Computed values

[rev-vdW-DF2] ordered Si0.5Ge0.5 in No. 25: mean atomic volume = 22 A^3/atom
[r2SCAN meta-GGA] rock-salt LiF: mean atomic volume = 8 A^3/atom; vs measured: volume 8.17 Å³/atom (diffraction)
[DFT (PBEsol)] CrTiHfN3 in I4mm: mean atomic volume = 10 A^3/atom
[GFN1-xTB (tight binding)] Ga5P2As3 in R3m: mean atomic volume = 23 A^3/atom
[PET-OMat-S (machine-learned potential)] ordered CdS0.25Se0.25Te0.5 in No. 6, ε_biax = +1.5% in the (001) plane: mean atomic volume = 33 A^3/atom
[PBE+D3(BJ)] La5Sn3 in P63/mcm: mean atomic volume = 34 A^3/atom
[MACE-MPA-0 (machine-learned potential)] RuPdSi2 in No. 31: mean atomic volume = 14 A^3/atom
[r²SCAN+D3(BJ)] NbWSSe3 in No. 156, ε_biax = +1% in the (0001) plane: mean atomic volume = 21 A^3/atom